C5Ti2WZr2 in R-3m, no. 166, under 12 GPa by DFT-HSE06 => density of states within about 0.4 eV of the Fermi level 0.168 states/eV per atom
Cd6MgS8Zn in P-42m, no. 111, under 2 GPa by DFT-HSE06 => calculated band gap 2.6 eV
AsK2Li4Sb in Pmm2, no. 25 by DFT-r2SCAN => onset of strong absorption (10 per μm) 2.515 eV, reflectance at 589 nm 24.42 %, refractive index at 589 nm 2.948, refractive index at 193 nm 0.918, extinction coefficient at 193 nm 1.514
MnGaSn in I4/mmm, spins alternating (001) planes by DFT-PBEsol => density of states within about 0.4 eV of the Fermi level 0.726 states/eV per atom, largest spin moment on one atom 1.790 μB, energy relative to the ferromagnetic start 18.00 meV per Mn atom
potassium niobate (KNbO3) in P4mm, no. 99, -2% biaxial strain parallel to (110) by PET-OMAD-S+D3(BJ) (machine-learned potential) (remark: doubtful) => volume 12 Å³ per atom [measured: unstrained KNbO3 (P4mm): volume = 12.98 Å³/atom (diffraction)]
CIrMgMnRu in Pmmm, no. 47 by DFT-r2SCAN (remark: not the ground state) => energy of formation -0.2 eV per atom
Al4As3Sb in R3m, no. 160, uniaxially strained by +1% along [0001] by LAK => volume 25 Å³ per atom
Ag3As2O8Sc in C2/m, no. 12 by DFT-r2SCAN => calculated band gap 1.3 eV
Ru2AgCu4 in R3m, +2.25% biaxial strain in the (0001) plane by vdW-DF-cx => density of states within about 0.2 eV of the Fermi level 0.892 states/eV per atom
hexagonal close-packed lutetium, uniaxially strained by -0.75% along [11-20] by DFT-HSE06 => lowest optical phonon at the zone centre (negative if imaginary) 64.01 cm⁻¹
AgBiS in P1 by DFT-PBEsol => volume 25 Å³ per atom
Co2La2LiMgSi4 in C222, no. 21 by DFT-PBEsol (remark: doubtful) => density of states within about 0.2 eV of the Fermi level 0.730 states/eV per atom, spin polarisation near the Fermi level -18.46 %
CaHfN2 in I41/amd by AM05 (remark: doubtful: it includes the strain energy of another functional's geometry) => energy of formation -1.5 eV per atom
Co2NiRu in Cm, no. 8, +4.5% equibiaxial strain in (010), other strain components zero by PBEsol+DMFT => largest lasting moment of a d shell in the paramagnet 0.894 μB, largest instantaneous moment of a d shell 1.676 μB, mass enhancement of the quasiparticles 2.250
Al6SSe5 in P3m1, no. 156, under 0.5 GPa by HSE06+D3 => mean electron mass 0.47 electron masses
BaCoH6Na in F-43m, no. 216 by rSCAN (remark: doubtful: it includes the strain energy of another functional's geometry) => energy of formation -0.5 eV per atom